Computed values

Formula & Symmetry & System & Functional & Remark & Result & lab value \\
\hline
ordered Lu$_2$S$_2$Te$_{0.5}$Se$_{0.5}$ & C2/m & - & WC & - & volume 26 Å³/atom & - \\
Sc-Zr-Ru-Cu compound ScZrRuCu & F$\bar{4}$3m & - & sX-LDA & doubtful & mean Fermi velocity 5.269 10⁵ m/s & - \\
Rb$_4$AuCl$_3$ (rubidium gold chloride) & Cmmm & with the lattice vectors of Rb$_4$AuBr$_3$ & DFT-r2SCAN & - & lowest optical phonon at the zone centre (negative if imaginary) 33.16 cm⁻¹; mean electronic relative permittivity 2.427; long-wavelength refractive index (mean over directions) 1.558 & - \\
ordered P$_2$Se$_{0.75}$S$_{0.25}$ & Cm & - & rVV10 & - & shear modulus (Hill average) 23.15 GPa; Young's modulus (Hill average) 54.59 GPa; highest zone-centre vibration of the computed cell 442.4 cm⁻¹; energy of mixing from P2Se and P2S in the P21/m structure -0.072 meV/atom; Poisson's ratio (Hill average) 0.179 & - \\
orthorhombic YTiB₄ & Pmmm, orthorhombic & 1 + 1 superlattice & RPA@r²SCAN & - & formation energy -0.8 eV/atom & - \\
Hf3TiPd2 & P4mm & - & DFT-r2SCAN & - & density of states within about 0.2 eV of the Fermi level 0.637 states/eV per atom; Drude plasma energy (mean over directions) 4.332 eV; Drude plasma energy (in the basal plane) 4.620 eV; Drude plasma energy (along c) 3.691 eV; resistivity times mean free path, ρλ (mean over directions) 12.82 10⁻¹⁶ Ω m²; resistivity times mean free path, ρλ (in the basal plane) 11.57 10⁻¹⁶ Ω m² & - \\
Ba$_2$HfS$_2$Se$_2$ & I4/mmm & biaxially strained by +1.2% in the (001) plane & DFT-r2SCAN & - & volume 29 Å³/atom & - \\
ordered PdGe$_{0.5}$Si$_{0.5}$ & Fm$\bar{3}$m & - & DFT-PBEsol & without LO-TO splitting & highest zone-center phonon 181 cm-1 & - \\
CdCo$_2$P$_2$ (cadmium cobalt phosphide) & I4/mmm & biaxially strained by +0.75% in the (100) plane & MACE-MPA-0 (machine-learned potential) & - & energy relative to the unstrained cell 0.826 meV/atom; mean in-plane stress, positive in tension 1.307 GPa & - \\
B2 CoZr & Pm$\bar{3}$m & - & DFT-r2SCAN & not the ground state & density of states within about 0.2 eV of the Fermi level 0.540 states/eV per atom; mean Fermi velocity 5.314 10⁵ m/s; spin polarisation near the Fermi level 57.36 %; largest spin moment on one atom 1.479 μB & - \\
Ga2BN2P & Imm2 & +2% uniaxial strain along [001], other dimensions held & DFT-r2SCAN & - & energy relative to the unstrained cell 4.408 meV/atom; uniaxial stress, positive in tension 6.201 GPa & - \\
Ti-Au-In compound Ti$_4$AuIn$_3$ & P4/mmm & - & DFT-HSE06 & - & formation energy -0.2 eV/atom & - \\
NbVMoO8 & Cm & - & DFT-HSE06 & - & highest zone-centre vibration of the computed cell 1053 cm⁻¹ & - \\
Ti-Ru compound Ti$_4$Ru & I4/m & - & DFT-r2SCAN & - & volume 16 Å³/atom & - \\
Ca-Zr-Cu compound CaZrCu$_2$ & P4/mmm & with the lattice vectors of CaZrIr$_2$ & DFT-HSE06 & - & calculated band gap 0.0 eV & - \\
SnSi9 & I-4 & on the lattice of GeSi9 & DFT (LDA) & - & calculated smallest direct gap 1.073 eV & - \\
ordered In$_{0.4}$Al$_{0.6}$As$_{0.8}$Sb$_{0.2}$ & R3m & - & TASK & - & calculated band gap 1.5 eV & - \\
MgO (magnesium oxide) & Fm$\bar{3}$m & applied [001]–[110] shear of +3% & MVS & - & calculated band gap 5.8 eV & unstrained MgO (rock salt, Fm-3m): band gap = 7.83 eV \\
CaRuRhP2 & I-4m2 & on the lattice of SrRuRhP2 & HSE03 & - & calculated band gap 0.0 eV & - \\
Nb-Ru-Mo compound Nb$_3$Ru$_2$Mo & Amm2 & - & PET-OMat-S (machine-learned potential) & - & volume 16 Å³/atom & - \\
Ba-Sr-Pd-Mg compound BaSrPdMg & R3m & - & PET-OMat-S (machine-learned potential) & - & lowest optical phonon at the zone centre (negative if imaginary) 58.04 cm⁻¹ & - \\
Mg-La-Al compound MgLa$_4$Al & P4/mmm & - & DFT-PBEsol & - & volume 30 Å³/atom & - \\
CoAu & P4/nmm & - & EAM (force field) & without LO-TO splitting & highest zone-center phonon 245 cm-1 & - \\
ordered Ge$_{0.125}$Si$_{0.875}$ & Amm2 & - & GFN1-xTB (tight binding) & - & volume 22 Å³/atom & - \\